Calculated properties

Calculations on the (100) surface of Sc3Mg5 (I4/mmm, #139) (7.5 Å thick film) with DFT (r2SCAN) yield a surface energy of 1.08 J/m2.
With DFT (r2SCAN), we obtain for the (001) surface of TiMnSb (P4/nmm) (6.0 Å film) a mean distance to the nearest neighbour of 2.559 Å, a distance between the film's outermost nuclei of 3.396 Å and a shortest distance between two atoms of 2.503 Å.
With PET-OMat-S (machine-learned potential), we obtain for InSbTe2 (R3m) a formation energy of -0.17 eV/atom.
Calculations on the (110) surface of AlAs (aluminum arsenide) (16.1 Å thick film) with PBEsol+D3(BJ) yield a calculated smallest direct gap of 1.483 eV. Experiment gives bulk AlAs (zincblende, F-43m) a smallest direct gap of 3.1 eV (low temperature).
With DFT (LDA), we obtain for the (111) surface of Tl3Sr (Pm-3m, #221) (16.9 Å thick film) (remark: doubtful: the cells may differ in a second way, such as a distortion that only some of them made, so their differences needn't come from the stated change) a work function of 3.42 eV.
With DFT-PBEsol, we obtain for PdRh2Ru (R-3m, #166) a bulk modulus of 277 GPa.
With B1WC, we obtain for a Te-on-S substitution (next to 3 Cd and 1 Zn) in Zn2Cd3S2Se3 (R3m, #160) (dopant: Te, 25%) a calculated widest gap near the Fermi level of 0.503 eV and a calculated gap between filled and empty levels of 0.503 eV.
Calculations on the (111) surface of In8ZnAg3 (Pm-3m, #221) (7.5 Å thick film) with DFT (LDA) yield a calculated band gap of 0.00 eV.
With MS0, we obtain for ZrN (zirconium nitride) (P-62m, #189) a density of states within about 0.4 eV of the Fermi level of 0.550 states/eV per atom.
With DFT-PBEsol, we obtain for a Ta-on-Hf substitution in TiHfGe (P31m, #157) (substituted fraction x = 1/9) a substitution energy of 0.52 eV.
Calculations on a Si-on-P substitution (site 1 of 2) in Al5P2As2Sb (R3m, #160) (substituted fraction x = 1/8) with r2SCAN+rVV10 (remark: doubtful: the moment doesn't fit the electron count, so bands are partly filled on this k-mesh) yield a calculated widest gap near the Fermi level of 0.604 eV and a calculated gap between filled and empty levels of 0.000 eV.
Calculations on Ni8MoV (P4/m, #83) with hybrid DFT (HSE06) yield a longitudinal speed of sound in a polycrystal of 6.178 km/s, a transverse speed of sound in a polycrystal of 3.087 km/s and an elastic Debye temperature of 463.8 K.
With r2SCAN+D3(BJ), we obtain for Sb substituting for Se (site 6 of 7) in Hf4Se7Te (P3m1) (1 in 21) a substitution energy of 2.96 eV.
Calculations on a neutral O vacancy (3-fold site) in CaNi2P2O8 (R-3) (52-atom cell, from the pure elements) with r2SCAN+rVV10 (remark: doubtful: it includes the strain energy of another functional's geometry) yield a formation energy of 4.62 eV.
With r2SCAN+SOC, we obtain for the (001) surface of Sn6Rh4La (I-42m, #121) (14.4 Å thick film) (remark: doubtful: it includes the strain energy of another functional's geometry) a surface energy of 1.06 J/m2.
Calculations on Be2CdS3 (Cc, #9) with hybrid DFT (HSE06) yield a volume of 17.3 Å³/atom.
With r2SCAN+D3(BJ)-ATM, we obtain for the (10-10) surface of Al6Cu3Sr2 (P-62m, #189) (13.4 Å thick film) a density of states within about 0.2 eV of the Fermi level of 0.335 states/eV per atom.
Calculations on the (110) surface of ZnAgY4 (P4/mmm, #123) (10.0 Å thick film) with DFT-PBEsol yield a density of states within about 0.2 eV of the Fermi level of 1.347 states/eV per atom.
Calculations on neutral interstitial H in SnSi11 (P31m, #157) (supercell size: 36 atoms) with DFT-PBEsol yield a calculated gap between filled and empty levels of 0.000 eV.
With r2SCAN+rVV10, we obtain for a neutral S antisite on the Se site (site 1 of 4) in ZnCd4SSe4 (R3m, #160) (30-site supercell, all Δμ = 0 relative to the elemental phases) (remark: doubtful: it includes the strain energy of another functional's geometry) a formation energy of -0.22 eV.
Calculations on the (11-20) surface of Cd3MgS2Se2 (R3m, #160) (4.2 Å thick film) with hybrid DFT (HSE06) yield an ionization energy of 6.59 eV.
Calculations on a Pd-on-Cu substitution (site 4 of 6) in In4Cu15 (P4/mmm, #123) (dopant: Pd, 6.67%) with HISS yield a density of states within about 0.4 eV of the Fermi level of 0.231 states/eV per atom.
Calculations on HPbOI (Pnma) with DFT-PBEsol yield a volume of 21.0 Å³/atom. As measured, it has a volume of 21.56 Å³/atom (diffraction).
With MACE-MPA-0 (machine-learned potential), we obtain for Ni6Pt3Pd (Pm, #6) a volume of 13.0 Å³/atom.